Calculated properties

crystal, symmetry, system, method, remark, result, lab value
MoTa3, -, "film, in (100) orientation,, t_film ≈ 9 Å, surface ∥ parent {110}_cubic, outermost Mo → Cr", r2SCAN, -, density of states within about 0.2 eV of the Fermi level 1.008 states/eV per atom, -
Al8InSr5, #166, "Ca_Sr defect (18-fold site), site fraction 1/20", PBEsol, -, density of states within about 0.4 eV of the Fermi level 0.466 states/eV per atom, -
Al6P5Sb, #5, "Ge_Sb defect, site fraction 1/4", PET-OMAD-S (machine-learned potential), -, substitution energy 0.85 eV, -
Nb6RhW, #139, "Rh_Nb^0 defect (8-fold site), 32-site supercell", r2SCAN+SOC, -, density of states within about 0.4 eV of the Fermi level 0.762 states/eV per atom, -
Na3Bi (trisodium bismuthide), #165, -, r2SCAN+D4, -, formation energy -0.49 eV/atom, Na3Bi (P63/mmc): formation enthalpy = -0.4936 eV/atom
Co2FeNi2Pt5, #10, "(110) slab, 6.9 Å thick film", HSE06, -, work function 4.73 eV, -
Nb5Ta7, #65, "Mo_Nb defect (site 3 of 3), site fraction 1/10", PET-MAD-S 1.6 (machine-learned potential), -, substitution energy -0.28 eV, -
NiO5Ti2, #63, "(001) slab, 14.8 Å thick film", HSE06, -, mean distance to the nearest neighbour 1.847 Å; distance between the film's outermost nuclei 13.83 Å; shortest distance between two atoms 1.659 Å, -
Fe2Ni3Cu, P4/mmm, -, PBEsol+SOC, -, net magnetic moment 1.12 μB/atom, -
YPd2ZnGa2, P-3m1, "(11-20) surface, 8.5 Å film", optPBE-vdW, -, work function 4.40 eV, -
Cu2NiSi, #119, -, MS-B86bl, -, density of states within about 0.2 eV of the Fermi level 0.409 states/eV per atom; mean Fermi velocity 7.146 10⁵ m/s, -
PtSTe, #12, "Va_Pt^0 defect, 36-site supercell", r2SCAN+D3(BJ), -, density of states within about 0.4 eV of the Fermi level 0.241 states/eV per atom, -
Nb3PS6, P21/m, -, r2SCAN, -, mean distance from P to its 3 nearest neighbours 2.186 Å, -
CaSiO3 (monocalcium silicate), #63, -, r2SCAN, -, volume 9.3 Å³/atom, CaSiO3 (P-1): volume = 13.23 Å³/atom (diffraction)
CeS2 (cerium disulfide), #129, "P_S defect (8-fold site), site fraction 1/16", PBEsol, "doubtful: the cells may be in different spin or electronic states, so their differences needn't come from the stated change", net spin moment of the cell 3.011 μB, -
Al5MoNbTi, #123, "Va_Al^0 defect (next to 6 Al, 2 Mo, 2 Nb and 2 Ti), 32-atom host supercell, chemical potentials taken from the elemental phases", HSE06, doubtful: it includes the strain energy of another functional's geometry, formation energy 2.20 eV, -